DFT results

When the (001) surface of BaAuGa2 [Cmcm] (14.4 Å film) is calculated with TASK, the work function φ is 2.7 eV.
When the (112̄0) face of vanadium thallium fluoride VTlF₂ [R3̄m] (t_film = 9.8 Å) is calculated with r²SCAN+D3(BJ)-ATM, the work function φ is 3.0 eV.
When a thin (001)-oriented layer of MnSi₂ (manganese disilicide) (~15 Å thick, outermost Si replaced by Ge) is calculated with DFT (r2SCAN) (remark: doubtful), the work function φ is 5.0 eV.
We ran DFT (LDA) on the (110) face of LaYAgAl intermetallic [P4mm] (t_film = 10.1 Å) and found that its work function φ is 3.3 eV.
When the (010) face of MgIn₂ intermetallic [Cm] (t_film = 5.0 Å) is calculated with DFT-PBEsol, the work function φ is 3.9 eV.
When a thin (112̄0)-oriented layer of BaNiF₆ (barium hexafluoronickelate(IV)) (~11 Å thick, outermost F replaced by Br) is calculated with DFT-PBEsol, the work function φ is 4.8 eV.
We ran SG4 on the (112̄0) face of diyttrium carbide electride [R3̄m] (t_film = 8.9 Å) and found that its work function φ is 2.7 eV. In experiments on Y2C (R-3m), the work function is 2.9 eV (polycrystal, photoelectron spectroscopy).
When the (100) face of barium copper antimonide BaCu₂Sb₂ [P4/nmm] (t_film = 9.3 Å) is calculated with hybrid DFT (HSE06), the work function φ is 4.0 eV.
We ran TM on a (001) film of Ni4ZnO5 (about 7 Å thick ({110} on the underlying cubic axes)) (remark: not the ground state; doubtful) and found that its work function φ is 4.4 eV.
When the (110) surface of Zr2VN2 [C2/m] (12.3 Å film) is calculated with hybrid DFT (HSE06), the work function φ is 2.8 eV.
When the (100) face of hafnium titanium chromium nitride Hf₂TiCrN₄ [I4̄m2] (t_film = 6.6 Å) is calculated with WC, the work function φ is 2.7 eV.
When the (110) surface of Mg4Ag5Bi [P4/mmm] (9.5 Å film) is calculated with hybrid DFT (HSE06), the work function φ is 3.9 eV.
When the (100) face of USi₂ (uranium disilicide) [I4₁/amd] (t_film = 3.8 Å) is calculated with HSEsol, the work function φ is 3.3 eV. In the lab, USi2 (phase not stated) shows a work function of 3 eV (thermionic emission).
When the (100) face of Nb₅Co intermetallic [Cmmm] (t_film = 9.1 Å) is calculated with DFT (r2SCAN), the work function φ is 4.4 eV.
We ran DFT (r2SCAN) on the (101̄0) face of Pt₂NiAl₄ intermetallic [R3̄m] (t_film = 6.0 Å) and found that its work function φ is 4.3 eV.
When the (101̄0) face of Hf₂N (dihafnium nitride) [P3̄m1] (t_film = 8.3 Å) is calculated with TM, the work function φ is 3.7 eV.
When a sheet of IrNiSe4 [C2/m] (3 layers) is calculated with rVV10, the work function φ is 5.4 eV.
When a sheet of In3Se4 is calculated with DFT (r2SCAN), the work function φ is 5.1 eV.
When a (10-10) film of SrMgGa4 (about 12 Å thick (on the ordered crystal's own axes), with Al for the outermost Ga) is calculated with DFT-PBEsol, the work function φ is 4.1 eV.
We ran DFT (LDA) on the (0001) face of NbNi₃ intermetallic [P6₃/mmc] (t_film = 8.5 Å) and found that its work function φ is 4.8 eV.
When the (101) surface of Cr3B2 [P4/mbm] (8.9 Å film) is calculated with DFT-PBEsol (remark: doubtful: the cells may be in different spin or electronic states, so their differences needn't come from the stated change), the work function φ is 4.3 eV.
When the (110) face of LaGa₄Al intermetallic [Cmcm] (t_film = 4.3 Å) is calculated with DFT-PBEsol, the work function φ is 3.4 eV.
We ran DFT (r2SCAN) on the (101) face of platinum gallium silicide PtGaSi [P4/nmm] (t_film = 10.1 Å) and found that its work function φ is 4.9 eV.
When the (110) surface of HfPdAgAl [F-43m] (11.4 Å film) is calculated with DFT (r2SCAN), the work function φ is 4.2 eV.
When a thin (001)-oriented layer of Au₂SnBi intermetallic (t_film ≈ 8 Å, surface ∥ parent {10-10}_hex, Sb replacing the outermost Bi) is calculated with hybrid DFT (HSE06), the work function φ is 5.0 eV.
We ran DFT (r2SCAN) on the (001) face of lanthanum platinum germanide LaPtGe₂ [Cmcm] (t_film = 6.6 Å) and found that its work function φ is 3.8 eV.
We ran rev-vdW-DF2 on the (010) face of TiRh₂ intermetallic [Cmmm] (t_film = 11.8 Å) and found that its work function φ is 5.0 eV.
We ran HISS on the (100) face of TaW₅Mo intermetallic [Fmm2] (t_film = 7.9 Å) and found that its work function φ is 4.1 eV.
We ran DFT-PBEsol on the (101̄0) face of Mg₆ZnIn₂ intermetallic [P6̄2m] (t_film = 21.0 Å) and found that its work function φ is 3.9 eV.
We ran DFT (r2SCAN) on the (010) face of tantalum titanium carbide Ta₄TiC₅ [Immm] (t_film = 8.8 Å) and found that its work function φ is 3.5 eV.
We ran r²SCAN+SOC on the (100) face of Au₃Cu₇ intermetallic [C2/m] (t_film = 6.6 Å) (remark: doubtful) and found that its work function φ is 4.7 eV.
When the (101̄0) face of iridium boride Ir₂B₃ [P6₃/mmc] (t_film = 10.7 Å) is calculated with DFT (r2SCAN), the work function φ is 5.2 eV.